First-principles data

When Cs2SiTe3 (C2/m) is calculated with r²SCAN+rVV10, the average volume per atom is 43.5 Å³/atom.
When Ti9S28 (No. 150) is calculated with r²SCAN+rVV10, the average volume per atom is 21.0 Å³/atom.
We ran DFT-r2SCAN on Zr3TeO8 (P21) and found that its average volume per atom is 12.4 Å³/atom.
When Na3TaO4 (No. 217) is calculated with DFT-HSE06, the average volume per atom is 12.2 Å³/atom.
When Ti2BC (No. 12) is calculated with DFT-r2SCAN, the average volume per atom is 10.7 Å³/atom.
When Mg2ZnTe3 (No. 36) is calculated with DFT-HSE06, the average volume per atom is 32.2 Å³/atom.
When Ni2HfGa (No. 194) is calculated with DFT-r2SCAN, the average volume per atom is 14.1 Å³/atom. As measured, Ni2HfGa (Fm-3m) has a volume of 13.81 Å³/atom (diffraction).
We ran r²SCAN+U on calcite-type SrCO3 and found that its average volume per atom is 14.4 Å³/atom. In the lab, SrCO3 (Pnma) shows a volume of 12.95 Å³/atom (diffraction).